DFT-PBEsol predicts that CrTi₄ (I4/m, no. 87) (+1.5% (001) biaxial strain) has a wavenumber of the lowest-lying optical phonon at the Brillouin zone centre (negative if imaginary) of 66.49 cm⁻¹.

r2SCAN+rVV10 predicts that RuTaN (P4/nmm, no. 129) has a N(E) within ~0.4 eV of EF of 0.568 states/eV per atom.

DFT (r2SCAN) gives CrAu5 (P4/mmm) (remark: not the ground state; without LO-TO splitting) a maximum zone-center phonon frequency (no LO-TO splitting) of 210 cm⁻¹.

DFT (r2SCAN) gives MoV₂O₈ (Cmm2, no. 35) (uniaxial [001] strain of -2%) a calculated minimum vertical band gap of 1.639 eV.

DFT-PBEsol predicts that Mo₂MgO₄ (Fd-3m, no. 227) has a mean atomic volume of 10.9 Å^3/atom.

hybrid DFT (HSE06) gives CuGeNO (Pmmn, no. 59) a calculated minimum vertical band gap of 1.186 eV.

optB86b-vdW gives AlZn₂Au₄ (I4/mmm, no. 139) a N(E) within ~0.2 eV of EF of 0.293 states/eV per atom.

HISS gives PtPdBa₂Te₂ (Pc, no. 7) a hole effective mass (harmonic mean over directions) of 0.248 m₀ and an energy of mixing ΔE_mix (reference states: BaPdTe and BaPtTe, both in space group I41md) of 0.766 meV atom⁻¹.

DFT (LDA) predicts that Co₂B (I4/mcm, no. 140) (at a pressure of 8 GPa) has a mean atomic volume of 7.9 Å^3/atom. In experiments on Co2B (I4/mcm) at ambient pressure, the volume is 8.85 Å³/atom (diffraction).

DFT (r2SCAN) predicts that ZrHfCo₄Ge₄ (Cmmm, no. 65) has a ΔEf of -0.38 eV atom⁻¹.

Tersoff (force field) gives 15R-SiC (R3m) (+0.8% biaxial strain in the (11-20) plane) an E_strain of 2.283 meV atom⁻¹ and an average in-plane stress (σxx + σyy)/2 (tensile > 0) of 4.469 GPa.

DFT-PBEsol gives Cr₃VSeS₅ (P1, no. 1) (remark: not the ground state) a K0 of 75 GPa.

DFT (LDA) gives Ni₂BaSbAs (I4mm, no. 107) (remark: doubtful: it includes the strain energy of another functional's geometry) a ΔEf of -0.60 eV atom⁻¹.

PET-OMat-S (machine-learned potential) gives Ca₂SrF₆ (P-31m, no. 162) a wavenumber of the lowest-lying optical phonon at the Brillouin zone centre (negative if imaginary) of 86.98 cm⁻¹.

CHGNet 0.3.0 (machine-learned potential) predicts that ZnSiPSb (Cc, no. 9) (+1.5% (001) biaxial strain) has an E_strain of 1.342 meV atom⁻¹ and an average in-plane stress (σxx + σyy)/2 (tensile > 0) of 0.624 GPa.

DFT-PBEsol predicts that NbW₂VC₄ (Cmmm, no. 65) has a N(E) within ~0.2 eV of EF of 0.473 states/eV per atom, a modulus of rigidity (Hill average) of 212.5 GPa, a Hill-averaged Young's modulus of 532.0 GPa, a Poisson's ratio (Voigt–Reuss–Hill average) of 0.252, a longitudinal sound velocity vl (polycrystalline) of 7.451 km s⁻¹ and a transverse elastic wave velocity in the polycrystal of 4.290 km s⁻¹.

DFT-PBEsol predicts that Sr₂BaAs₂ (P-3m1, no. 164) has a wavenumber of the lowest-lying optical phonon at the Brillouin zone centre (negative if imaginary) of 68.63 cm⁻¹, a one-third of the trace of the high-frequency dielectric tensor of 7.737 and an isotropically averaged refractive index n(λ → ∞) of 2.781.

r2SCAN+D3(BJ)-ATM+SOC gives GaIrO₄ (I4₁md, no. 109) a calculated VBM–CBM gap of 0.00 eV.

optB88-vdW predicts that Zn₂NaRbP₂ (P4mm, no. 99) has a ΔEf of -0.43 eV atom⁻¹.

SevenNet-l3i5 (machine-learned potential) predicts that Y6CoO12 (R-3) has a wavenumber of the lowest-lying optical phonon at the Brillouin zone centre (negative if imaginary) of 52.32 cm⁻¹.

DFT-PBEsol predicts that Na₂KPO₃S (Cm, no. 8) has a mean atomic volume of 16.4 Å^3/atom.

r2SCAN+rVV10 gives ZnCuTi (P4mm, no. 99) a calculated VBM–CBM gap of 0.00 eV.

DFT (r2SCAN) predicts that YMgNO (Pmc2₁, no. 26) has a calculated minimum vertical band gap of 1.960 eV.

DFT-PBEsol predicts that Zn3Te2Cl2 (I213) has a mean atomic volume of 25.3 Å^3/atom.

BLYP gives Zn₂PbCs₂O₄ (C2/m, no. 12) a conduction-band effective mass of 0.89 m₀.

r2SCAN+rVV10 gives K₂TeO₄ (I4/mmm, no. 139) (remark: doubtful: it includes the strain energy of another functional's geometry) a ΔEf of -1.66 eV atom⁻¹.

MS2 predicts that AlGaZn₂La (Imm2, no. 44) has a N(E) within ~0.2 eV of EF of 0.283 states/eV per atom.

DFT-PBEsol gives Al₃InPSb₃ (R3m, no. 160) (remark: without LO-TO splitting) a maximum zone-center phonon frequency (no LO-TO splitting) of 416 cm⁻¹.

DFT-PBEsol predicts that PbGa2Te4 (Cccm) (remark: without LO-TO splitting) has a maximum zone-center phonon frequency (no LO-TO splitting) of 228 cm⁻¹.

HSE06+D3 predicts that In₂TeSe (Cm, no. 8) has a shortest In–neighbor distance in the first coordination shell of 2.682 Å and a longest In–neighbour distance in the first coordination sphere of 2.865 Å.

DFT (LDA) predicts that AuKH₂ (R-3m, no. 166) (remark: doubtful: it relaxed to a cell whose proportions differ from the given one's by over 8%) has a hole effective mass (harmonic mean over directions) of 2.362 m₀, a stiffness matrix element C11 of 20.59 GPa, a stiffness matrix element C12 of 23.30 GPa, a stiffness matrix element C13 of 22.97 GPa and a stiffness matrix element C33 of 37.51 GPa.

vdW-DF3-opt2 predicts that ZrHfSiGeO₈ (I-4m2, no. 119) has a mean atomic volume of 11.4 Å^3/atom.